HfZrTaS6, sheet, +2.4% biaxial strain in its plane by r2SCAN → DOS within ~0.2 eV of E_F 0.404 states/eV per atom, energy relative to the unstrained structure 13.35 meV per atom, average in-plane stress σ_2D (+ tensile, − compressive) 2.328 N/m
Al3In3Se2Te4 (space group Cm), +0.5% biaxial strain in the (001) plane by r2SCAN+D3(BJ) → energy relative to the unstrained structure 0.239 meV per atom, average in-plane stress (σ_xx + σ_yy)/2 (tensile > 0) 0.259 GPa
SSn5Te4 (space group Imm2), +3% biaxial strain in the (100) plane by PET-MAD-S 1.6 (machine-learned potential) → energy relative to the unstrained structure 12.08 meV per atom, average in-plane stress (σ_xx + σ_yy)/2 (tensile > 0) 1.684 GPa
cubic quadruple perovskite LaMn7O12, at 8 GPa by N12 → DOS within ~0.4 eV of E_F 0.657 states/eV per atom, spin polarization near the Fermi level -40.71 %, highest spin moment of any atom 3.572 μB; vs lab value: LaMn7O12 (monoclinic quadruple perovskite I2/m, C2/m) at ambient pressure: ordered moment 3.86 μB (for Mn, 1.5 K, neutron powder diffraction)
Y5PAs4 (space group Immm), on the lattice of La5PAs4 by PBEsol → DOS within ~0.2 eV of E_F 0.098 states/eV per atom
Nb3Pt2Ta3 (space group Pmm2) by LDA → heat of formation -0.4 eV per atom
Ca2Mg5Si3 (space group P4mm), on the lattice of Sr2Mg5Si3 by r2SCAN → R at 589 nm 50.52 %, n(589 nm) 4.176, imaginary part of the refractive index at 589 nm 2.639, n(193 nm) 0.572, imaginary part of the refractive index at 193 nm 1.914
HfO4Pt (space group C2/m) by sX-LDA → theoretical band gap E_g 3.2 eV
MnNi6Hg (space group P4/mmm) by N12 (remark: doubtful: it includes the strain energy of another functional's geometry) → heat of formation 0.0 eV per atom
C2H6IN (space group Pbca) by r2SCAN+D3(BJ) → heat of formation -0.1 eV per atom
BiBr3 (space group P21/c), +1% uniaxial strain along [010] by rev-vdW-DF2 → theoretical lowest direct bandgap 2.593 eV
AuIn2 (space group Fm-3m), +1.8% shear strain between [001] and [110] by r2SCAN+SOC → energy relative to the unstrained structure 0.337 meV per atom, stress in shear 0.427 GPa
NBT (NaBiTi2O6) (space group C2/c) by WC (remark: doubtful: it includes the strain energy of another functional's geometry) → heat of formation -2.4 eV per atom
copper(II) hexafluorozirconate (CuZrF6) (space group R-3) by r2SCAN → cell volume per atom 14 Å³/atom
In3Ga2Bi5 (space group P4/mmm) by PBEsol → cell volume per atom 27 Å³/atom
Ag2AlBa4Zn (space group Pmm2), Pmm2 order with 0% unlike pairs by optPBE-vdW → DOS within ~0.4 eV of E_F 0.866 states/eV per atom
aluminium tetraoxycarbide (Al4CO4) (space group Cmc21), +1.5% uniaxial strain along [001] by LDA → effective mass of electrons 0.40 m₀
Ag4B2GaInS8 (space group C2) by LDA → theoretical band gap E_g 1.1 eV
krypton (Kr) (space group Fm-3m) by r2SCAN+D3(BJ) → median of the optical transition energies 13.57 eV, energy relative to hcp 0.02 meV per atom
Al4CeGa2Ir (space group P4/mmm) by PBEsol (remark: doubtful: the average over energy may be far from the value at the Fermi level itself, and can even change the other way) → DOS within ~0.2 eV of E_F 0.893 states/eV per atom
Fe4MnV5 (space group P4/mmm), +3% biaxial strain in the (001) plane by CHGNet 0.3.0 (machine-learned potential) → cell volume per atom 12 Å³/atom
Heusler AlCo2Ti by LDA → DOS within ~0.2 eV of E_F 0.802 states/eV per atom, ⟨v_F⟩ 2.408 10⁵ m/s, spin polarization near the Fermi level 18.50 %, highest spin moment of any atom 0.314 μB; vs lab value: ordered moment 0.35 μB (for Co)
Ga2O5Zn2 (space group P-3m1) by r2SCAN+rVV10 (remark: doubtful) → hole eff. mass (directional harmonic avg.) 1.310 m₀
Hg4Zn2SeTe5 (space group Cm) by r2SCAN → cell volume per atom 32 Å³/atom
HgSe4Zn3 (space group P-4m2) by SCAN+rVV10 → heat of formation -0.6 eV per atom
Cl6PbRa (space group R-3) by PET-MAD-S 1.6 (machine-learned potential) → heat of formation -1.7 eV per atom
CoRuTa (space group P63/mmc) by BEEF-vdW → DOS within ~0.2 eV of E_F 0.699 states/eV per atom
CdGeO3 (space group R3c), on the lattice of ZnGeO3 by r2SCAN → theoretical band gap E_g 2.7 eV
C7GeHf2Si6 (space group R3m) by PET-OMAD-S (machine-learned potential) → heat of formation 0.0 eV per atom
CoPSe (space group P21/c) by HSE06 → theoretical lowest direct bandgap 1.547 eV
ScSbSe3, sheet, -0.8% biaxial strain in its plane by PET-OMAD-S (machine-learned potential) (remark: without LO-TO splitting) → ω_max(Γ) 277 cm-1
N4Ta2Ti3 (space group C2/m), at 4 GPa by r2SCAN → θ_D^el 587.1 K